LiGeBO4 (I-4): theory against experiment

### Static dielectric constant
| source | value | notes |
|---|---|---|
| DFT (PBEsol) | 6.562 | calculated |
| r²SCAN+rVV10 | 6.2 | calculated |
| DFT (PBE) | 6.712 | calculated |
| r2SCAN meta-GGA | 6.289 | calculated |
| expt. | 6.28 | polycrystal, 97% dense, Hakki-Coleman microwave resonator |